Q: What does PBE give for the (001) surface plane of rutile (TiO2) (film 5.9 angstroms in thickness)?
A: The nearest-neighbor distance averaged over all atoms is 1.801 angstrom, the geometric slab thickness excluding atomic radii is 4.736 angstrom and the shortest nearest-neighbor distance is 1.781 angstrom.

Task: estimate the MACE-MPA-0+D3(BJ) (machine-learned potential) result for ordered Al1.5Ga0.5O3 [Pm].
Answer: V/N 9.4 Å³/atom

Q: What does LDA give for Ga3PAsSb [Imm2]?
A: The E_form is -0.24 eV per atom.

Task: estimate the PBEsol+U result for the (0001) surface plane of ilmenite-type NiTiO3 (film 4.6 angstroms in thickness) (remark: doubtful: it includes the strain energy of another functional's geometry).
Answer: surface energy per unit area 2.23 J m-2

Task: estimate the PBE result for Ca(Y) (next to 12 Y) in LaY2 [P-6m2] (25% Ca-doped).
Answer: D(E) averaged from about 0.4 eV below to about 0.4 eV above EF 1.739 states/eV per atom

Task: estimate the r2SCAN+rVV10 result for the (010) surface plane of W3GeSi5 [Fmm2] (film 13.8 angstroms in thickness).
Answer: D(E) averaged from about 0.2 eV below to about 0.2 eV above EF 0.426 states/eV per atom

Task: estimate the PBE+D3(BJ) result for TaMoSe4 [Cm].
Answer: E_form -0.74 eV per atom

Q: What does HSE06 give for InGaZnO4 [R3m]?
A: The theoretical largest spacing between adjacent energy levels near the Fermi level is 2.764 eV and the theoretical occupied-unoccupied gap is 2.764 eV.
In experiments on InGaZnO4 (R-3m), the band gap is 3.27 eV (powder, optical gap).

Q: What does PBE+D3(BJ) give for a freestanding sheet of Sn3SeS5 [R3] (1L nanosheet)?
A: The cleavage energy Ecl is 0.32 J m-2.

Task: estimate the PBEsol result for ordered Ga0.5Al0.5N [P4/mmm].
Answer: a-axis lattice constant 2.927 angstrom, lattice constant c 4.143 angstrom, crystal density 5.834 g/cm³, nearest-neighbor distance averaged over all atoms 2.070 angstrom and shortest nearest-neighbor distance 2.070 angstrom

Task: estimate the rigid-ion Morse (force field) result for ordered TiSn0.5Ge0.5O4 [P-1].
Answer: θD from elastic constants 749.9 K

Task: estimate the PBEsol result for the (110) surface of Ti2TaAl3 [Pmmm] (4.6 Å film).
Answer: nearest-neighbor distance averaged over all atoms 2.735 angstrom, geometric slab thickness excluding atomic radii 2.582 angstrom and shortest nearest-neighbor distance 2.620 angstrom

Task: estimate the PBE result for YScGaAlN4 [P2/m].
Answer: crystal density 5.091 g/cm³, nearest-neighbor distance averaged over all atoms 2.086 angstrom, a-axis lattice constant 5.538 angstrom, b lattice parameter 3.181 angstrom, lattice constant c 5.547 angstrom and conventional unit cell angle β 106.9 degrees

Task: estimate the LDA result for AgNiIn [I4mm].
Answer: E_form 0.04 eV per atom

Task: estimate the HSE06 result for a freestanding sheet of Hf2TiS6 [C2/m] (2L).
Answer: ionization potential 6.69 eV

Q: What does r2SCAN give for the (010) surface plane of ordered Ge0.5Si0.5O2 [Cmmm] (film 12.3 angstroms in thickness)?
A: The ionization potential is 8.14 eV.

Q: What does PBEsol give for the (100) surface plane of WGeSi [I4mm] (film 8.1 angstroms in thickness)?
A: The nearest-neighbor distance averaged over all atoms is 2.579 angstrom, the geometric slab thickness excluding atomic radii is 6.686 angstrom and the shortest nearest-neighbor distance is 2.506 angstrom.

Task: estimate the LDA result for the (010) surface plane of FeB-type TiSi [Pnma] (film 5.5 angstroms in thickness).
Answer: work function 4.10 eV

Task: estimate the PBE result for the (11-20) surface plane of ordered NiS0.5Se0.5 [P-6m2] (film 3.6 angstroms in thickness).
Answer: nearest-neighbor distance averaged over all atoms 2.253 angstrom, geometric slab thickness excluding atomic radii 2.454 angstrom and shortest nearest-neighbor distance 2.209 angstrom

Task: estimate the PBEsol result for HfNi2Si2 [I4/mmm].
Answer: D(E) averaged from about 0.2 eV below to about 0.2 eV above EF 0.516 states/eV per atom

Q: What does rVV10 give for the (110) surface plane of LiFe2ZnAs2 [Pmma] (film 5.8 angstroms in thickness) (remark: doubtful: it includes the strain energy of another functional's geometry)?
A: The surface energy per unit area is 1.27 J m-2.

Task: estimate the PBE result for rock-salt MgS.
Answer: hole effective mass (harmonic mean over directions) 0.496 mₑ and maximum zone-centre vibrational frequency of the computational cell 292.3 1/cm

Q: What does LDA give for the (11-20) surface plane of TiNiSi4 [R-3m] (film 7.3 angstroms in thickness)?
A: The surface energy per unit area is 1.78 J m-2.

Task: estimate the PBE+D3(BJ) result for Sb(W) in NbWSe4 [P-6m2] (1 out of 4).
Answer: a-axis lattice constant 3.440 angstrom, lattice constant c 12.48 angstrom, mean dopant–neighbour distance over the 6 closest atoms 2.712 angstrom and ΔV/V (per-atom volumes) 4.128 %